First-principles data

## BaCuO2 [Pnma]
r2SCAN results
calculated least direct gap: 1.22 eV

## orthorhombic Cs2Te5 [Cmcm, no. 63]
HSE06 results
calculated least direct gap: 0.91 eV

## Ge2SeS [P63mc]
HSE06 results
calculated least direct gap: 0.87 eV
experimental value: Ge2SeS (alloy, Pnma): smallest direct gap 1.38 eV (polarised absorption and photoreflectance)

## Cs2NiFeO4 [C2]
r²SCAN+U results
calculated least direct gap: 1.97 eV

## MnO(OH) [Cm]
LDA results
calculated least direct gap: 0.46 eV

## rhombohedral BiCl3 (bismuth(III) chloride) [R-3, no. 148]
HSE06+D3 results
calculated least direct gap: 4.13 eV
density: 4.32 g/cm³
energy above competing phases: 25 meV/atom
experimental value: BiCl3 (Pna21): density 4.75 g/cm³ (printed as specific gravity)

## CsKPt [Pnma]
PBE results
calculated least direct gap: 1.42 eV

## BeCO3 [P21]
HSE06 results
calculated least direct gap: 7.12 eV
density: 2.49 g/cm³